CaRuAsF (P4/nmm), (101) slab, 10.8 Å film; PBEsol; work function Φ: 4.2 eV
Cs2AgVS4 (Fddd), Sn substituting for vanadium, 25% Sn; r2SCAN (remark: doubtful); net spin magnetisation per cell: 0.997 μB
Ca2Rh4InSb3 (P-4m2), neutral vacant Sb site (4-fold site), 30-atom cell, from the pure elements; r2SCAN+SOC (remark: doubtful: it includes the strain energy of another functional's geometry); defect formation energy: 2.5 eV
HfZrTiNi4AsP3 (Pm); PBEsol (remark: doubtful: the average over energy may be far from the value at the Fermi level itself, and can even change the other way); electronic density of states near the Fermi level (within about 0.4 eV): 0.378 states/eV per atom
BaPt4B4 (I4/m); PET-OMat-S (machine-learned potential) (remark: without LO-TO splitting); maximum zone-center phonon frequency (no LO-TO splitting): 619 cm-1
Mg3Cd3SeSTe4 (Cm); MACE-MPA-0 (machine-learned potential); formation enthalpy: -0.8 eV per atom
TiCu4 (Pnma); r2SCAN+D3(BJ); formation enthalpy: -0.1 eV per atom [lab value: formation enthalpy -0.05731 eV/atom (calorimetry)]
Pt7Ni2 (P-31m), (11-20) slab, 9.4 Å film; r2SCAN; work function Φ: 5.3 eV
YZnNiGe2 (I-4m2), (100) slab, 8.0 Å film; HSE06 (remark: doubtful: it includes the strain energy of another functional's geometry); surface formation energy: 1.4 J/m²
VWCr2 (Fm-3m), (110) slab, 4.2 Å film; PBEsol; electronic density of states near the Fermi level (within about 0.2 eV): 1.595 states/eV per atom
Cd3Zn2SSe4 (R3m); PBEsol; effective mass of electrons: 0.08 m₀
TiNb (I4/mmm); r2SCAN+SOC; mean atomic volume: 18 Å³ per atom
LaIrPdGa2 (P4/nmm), (100) slab, 8.5 Å film; HSE06; calculated Eg: 0.0 eV
Zr2ScPt3Zn3 (Amm2); PET-OMAD-S (machine-learned potential); transverse acoustic velocity vT in polycrystalline form: 2.097 km/s; θD from the mean sound velocity: 273.3 K
Ti8Ru3Pd (P4/mmm), neutral vacant Ti site (site 3 of 4), 48-atom cell, from the pure elements; PET-MAD-S 1.6 (machine-learned potential); defect formation energy: 3.4 eV
MnPS3 (C2/m); rev-vdW-DF2; maximum atom-resolved spin moment: 4.156 μB [lab value: ordered moment 4.43 μB (monoclinic layered, antiferromagnetic, for Mn, neutron powder diffraction)]
Y3CoAl3Si2 (P31m), neutral Co-on-Al antisite, 27-atom cell, from the pure elements; r2SCAN; defect formation energy: 1.0 eV
YCu2Zn (Pnma), neutral Y-on-Cu antisite defect (9-fold site), 32-atom cell; HSE06; electronic density of states near the Fermi level (within about 0.4 eV): 0.419 states/eV per atom
CsVSe2 (C2/c); PBEsol+SOC; net magnetic moment μ: 0.2 μ_B/atom
HfTiInN (P-3m1), Nb substituting for Ti, 1 in 8; r2SCAN; lattice parameter a: 3.175 Å; unit-cell edge length c: 14.36 Å; ⟨dNN⟩ (dopant site, 3-fold coordination): 2.188 Å; change in average atomic volume: 0.594 %
NbCu2 (P6/mmm), (11-20) slab, 8.5 Å film; r2SCAN; surface formation energy: 2.4 J/m²
indium antimony telluride (In3SbTe2) (Immm); MACE-MPA-0 (machine-learned potential); formation enthalpy: -0.2 eV per atom
SrGaTaO5 (C2/c); PBEsol (remark: without LO-TO splitting); maximum zone-center phonon frequency (no LO-TO splitting): 897 cm-1
Ti3Ni4 (R-3), Ta substituting for Ti, 1 in 12; r2SCAN; electronic density of states near the Fermi level (within about 0.4 eV): 0.778 states/eV per atom